We ran PBEsol+D3(BJ) on SrSnF6(001) surface in Fm-3m (17.5 Å slab) and found that its surface energy σ is 0.4 J/m2.
When Hf substituting for Sr (next to 4 In and 3 Sn) in Sr2InSn in P21/m (1 in 16) is calculated with SOGGA, the N(E) within ~0.4 eV of EF is 0.566 states/eV per atom.
We ran HSE06 on TaTiNi10 in C2/m and found that its V/N is 11 Å3/atom.
When a neutral Ir-on-Mo antisite (next to 4 Ir and 10 Mo) in Mo12Ir2PtAl in Pmm2 (32-atom cell) is calculated with HSE06, the N(E) within ~0.4 eV of EF is 0.604 states/eV per atom.
We ran HSE06 on a substitutional Sb impurity at the Mo site in wolframite-type MgMoO4 in P2/c (1 out of 4) and found that its calculated largest energy gap near the Fermi level is 2.803 eV, its calculated energy gap between occupied and unoccupied states is 0.520 eV, its net spin magnetic moment per cell is 1 Bohr magnetons and its highest spin magnetic moment among all atomic sites is 0.362 Bohr magnetons. Experimentally, undoped MgMoO4 (C2/m) has a band gap of 4.97 eV (single crystal, optical absorption edge).
When Sr2SbBr(100) surface in I41/amd (9.7 Å slab) is calculated with HSE06, the calculated electronic band gap is 1.7 eV.
We ran PBEsol on TiHfNbC3(110) surface in I4mm (8.9 Å slab) and found that its surface energy σ is 1.7 J/m2.
We ran BEEF-vdW on TiVFeCo in F-43m and found that its net magnetization is 0.4 μB per atom.
When a neutral Ti vacancy (next to 4 Ti and 12 Zn) in ZrTi3Zn8 in P3m1 (36-atom cell, from the pure elements) is calculated with HSE06 (remark: doubtful: it includes the strain energy of another functional's geometry), the defect formation energy is 2.5 eV.
We ran PBEsol on MgHg4STe4(100) surface in I-4m2 (6.8 Å slab) and found that its calculated smallest valence-to-conduction band gap at the same k-point is 0.689 eV.
We ran r2SCAN on Ga substituting for Te in alpha-TeO2 in P41212 (1 in 8) and found that its net spin magnetic moment per cell is 1 Bohr magnetons and its highest spin magnetic moment among all atomic sites is 0.126 Bohr magnetons.
We ran r2SCAN+D4 on LiBa2AlS4(100) surface in P21/m (13.7 Å slab) and found that its VBM depth below vacuum is 5.4 eV.